Simulation summary

We ran PBE on a 2D form of NbWTe4 (Pmn2_1, no. 31) (layer count 1) and found that its work function is 4.61 eV.
When a C54 titanium digermanide(100) slab (t<sub>film</sub> = 6.2 Å) is calculated with revPBE, the work function is 3.89 eV.
When Cd<sub>In</sub> in a sheet of indium(II) selenide (InSe) (sublattice concentration 1/16) is calculated with r2SCAN, the work function is 5.67 eV.
We ran PBE on As substituting for S (site 3 of 3) in a sheet of Hf4ZrS10 (10% As) (remark: doubtful) and found that its work function is 6.16 eV.
We ran PBE on the (111) surface plane of columbium (Nb) (Im-3m, no. 229) (t<sub>film</sub> = 3.8 Å) and found that its work function is 3.91 eV. In experiments on it, the work function is 4.36 eV (bcc, single crystal, (111) face).
We ran PBEsol on the (11-20) surface of K4PtNi (R-3m) (8.0 Å film) (remark: doubtful) and found that its work function is 2.23 eV.
We ran PBE on Br<sub>Se</sub> in a sheet of tungsten(IV) selenide (WSe<sub>2</sub>) (sublattice concentration 1/24) (remark: doubtful: the k-mesh, or the interpolation on it, may be too coarse) and found that its work function is 3.60 eV.
When a half-Heusler SnAuSc(110) slab (F-43m, no. 216) (t<sub>film</sub> = 11.3 Å) is calculated with PBEsol, the work function is 4.21 eV.
When a CoTiSi(001) slab (Pnma, no. 62) (t<sub>film</sub> = 10.2 Å) is calculated with LDA, the work function is 3.83 eV.
We ran PBEsol on an Al<sub>2</sub>Ni<sub>9</sub>Ge(0001) slab (P-3m1, no. 164) (t<sub>film</sub> = 6.1 Å) and found that its work function is 4.97 eV.
We ran PBE on a CoFeB<sub>2</sub>(100) slab (Pmn2<sub>1</sub>, no. 31) (t<sub>film</sub> = 7.5 Å) and found that its work function is 5.00 eV.
When a (001) film of WSi2 (about 12 Å thick, with Ge for the outermost Si) is calculated with PBEsol, the work function is 4.53 eV.
When a film with its surfaces parallel to the (100) planes of SnSrP (approximately 9 Å thick, indexed in the ordered unit cell, with Ga on the outermost Sn sites) is calculated with PBE+SOC, the work function is 2.77 eV.
When a PdMgO<sub>2</sub>(10-10) slab (R-3m, no. 166) (t<sub>film</sub> = 4.4 Å) is calculated with PBEsol, the work function is 4.90 eV.
When a two-dimensional structure of AsGaSe<sub>2</sub>Te (Cm, no. 8) (2-layer slab) is calculated with LDA (remark: doubtful), the work function is 5.56 eV.
When a MoWSi<sub>4</sub>(100) slab (Cmmm, no. 65) (t<sub>film</sub> = 6.8 Å) is calculated with PBE, the work function is 4.25 eV.
We ran PBE on a Nb<sub>3</sub>ZrC<sub>4</sub>(11-20) slab (R-3m, no. 166) (t<sub>film</sub> = 4.8 Å) and found that its work function is 3.82 eV.
We ran PBEsol on the (11-20) surface of CoCu (R-3m) (8.6 Å film) and found that its work function is 4.57 eV.
We ran PBE on a hcp elemental lithium(0001) slab (P6<sub>3</sub>/mmc, no. 194) (t<sub>film</sub> = 7.6 Å) and found that its work function is 3.41 eV. Experimentally, Li (Im-3m) has a work function of 2.93 eV.
We ran LDA on the (10-10) surface of Ti2CrN3 (P-3m1) (7.7 Å film) and found that its work function is 3.64 eV.
We ran PBE on a sheet of WSTe (R3m) (4 layers) (remark: doubtful) and found that its work function is 5.68 eV.
When a Ni<sub>2</sub>Mo<sub>2</sub>W(100) slab (C2/m, no. 12) (t<sub>film</sub> = 4.0 Å) is calculated with PBE, the work function is 4.75 eV.
We ran PBEsol on the (001) surface of Ta2NbSi6 (C222) (13.2 Å film) and found that its work function is 4.15 eV.
When P<sub>S</sub> (next to 1 Sn and 2 Zr) in a sheet of Sn<sub>2</sub>ZrS<sub>6</sub> (with 8.33% phosphorus) is calculated with PBEsol (remark: doubtful), the work function is 6.19 eV.
We ran LDA on the (110) surface of B2 MgAu (Pm-3m) (20.8 Å film) and found that its work function is 4.36 eV.
We ran PBEsol on an AlZr<sub>2</sub>N MAX phase(10-10) slab (t<sub>film</sub> = 14.0 Å) and found that its work function is 3.83 eV.
We ran PBEsol on a full-Heusler GaZrCo<sub>2</sub>(110) slab (Fm-3m, no. 225) (t<sub>film</sub> = 8.5 Å) and found that its work function is 4.12 eV.
When a film with its surfaces parallel to the (010) planes of calcium diantimonide (CaSb<sub>2</sub>) (thickness of about 9 Å, with substitution of the outermost Ca by Ba) is calculated with PBE, the work function is 2.82 eV.
When the (0001) surface of Lu (P63/mmc) (16.1 Å film) is calculated with PBE, the work function is 3.22 eV. When Lu (P63/mmc) is measured, the work function is 3.14 eV (thermionic).
We ran PBE on the (100) surface plane of molybdenum diphosphide (MoP<sub>2</sub>) (C2/m, no. 12) (t<sub>film</sub> = 14.7 Å) and found that its work function is 4.55 eV.
We ran PBEsol on the (110) surface of PdNi3 (Pmmm) (6.2 Å film) and found that its work function is 5.19 eV.
We ran PBE on the (100) surface of Pt3Ni4 (C2/m) (16.0 Å film) and found that its work function is 5.22 eV.